PBEsol run on Zr4MgC3 in R-3m finished: room-temperature resistivity = 27.7 uOhm cm
r2SCAN run on SnSc2C in P6_3/mmc finished: room-temperature resistivity = 35.4 uOhm cm
r2SCAN run on Ru6ScP4 in P-6m2 finished: room-temperature resistivity = 47.8 uOhm cm
PBEsol run on PdNaH3 in Pm-3m finished: room-temperature resistivity = 2.4 uOhm cm
PBEsol run on PtRuScLu in F-43m finished: room-temperature resistivity = 4.0 uOhm cm
r2SCAN run on AuCu3-type In3Th finished: room-temperature resistivity = 9.4 uOhm cm
r2SCAN run on Sc2BiAs in P63/mmc finished: room-temperature resistivity = 28.1 uOhm cm
PBEsol run on hexagonal tungsten monocarbide finished: room-temperature resistivity = 11.0 uOhm cm [expt.: resistivity 20 μΩ cm (hexagonal, 293 K)]
PBEsol run on Y2Al2I in P63/mmc finished: room-temperature resistivity = 28.5 uOhm cm
PBEsol run on RhLi2F in R-3m finished: room-temperature resistivity = 14.2 uOhm cm
PBEsol run on SnZrTe in P4/nmm finished: room-temperature resistivity = 29.9 uOhm cm
PBEsol run on InMg2 in P-62m finished: room-temperature resistivity = 12.3 uOhm cm
r2SCAN run on Zr3O in R-3c finished: room-temperature resistivity = 57.4 uOhm cm
r2SCAN run on NiLaAsH2 in P-6m2 finished: room-temperature resistivity = 38.1 uOhm cm
r2SCAN run on NaCa2Cu6Ge6 in I4/mmm finished: room-temperature resistivity = 13.4 uOhm cm
r2SCAN run on MgCu4In in F-43m finished: room-temperature resistivity = 9.0 uOhm cm
r2SCAN run on OsMgSc2 in P4/mmm finished: room-temperature resistivity = 15.6 uOhm cm
r2SCAN run on Ba2GeC3H2 in R-3m finished: room-temperature resistivity = 33.3 uOhm cm
r2SCAN run on CaSiH in Cmcm finished: room-temperature resistivity = 30.9 uOhm cm
r2SCAN run on GaTiCu2 in Fm-3m finished: room-temperature resistivity = 18.0 uOhm cm
r2SCAN run on CuNiCaP2 in I-4m2 finished: room-temperature resistivity = 13.6 uOhm cm
PBEsol run on PtZnGa in F-43m finished: room-temperature resistivity = 8.7 uOhm cm
r2SCAN run on AlTi2B2 in P6_3/mmc finished: room-temperature resistivity = 15.3 uOhm cm
PBEsol run on Ga2YSi2 in P-3m1 finished: room-temperature resistivity = 16.2 uOhm cm
r2SCAN run on SnAg2BaAs in I4mm finished: room-temperature resistivity = 36.4 uOhm cm
r2SCAN run on Th2CP in R-3m finished: room-temperature resistivity = 47.1 uOhm cm
r2SCAN run on L12 In3Y finished: room-temperature resistivity = 13.3 uOhm cm [expt.: resistivity 8 μΩ cm (single crystal, 295 K, four-wire resistance)]
r2SCAN run on SnZr2N in P6_3/mmc finished: room-temperature resistivity = 20.3 uOhm cm
r2SCAN run on Ga2Y in P6/mmm finished: room-temperature resistivity = 27.7 uOhm cm [expt.: Ga2Y (P6/mmm): resistivity 48 μΩ cm (film, 295 K, four-probe)]
PBEsol run on Sc2NS in P63/mmc finished: room-temperature resistivity = 21.5 uOhm cm
r2SCAN run on CuTcSc2 in Fm-3m finished: room-temperature resistivity = 11.4 uOhm cm
r2SCAN run on SnInBa in P6_3mc finished: room-temperature resistivity = 67.3 uOhm cm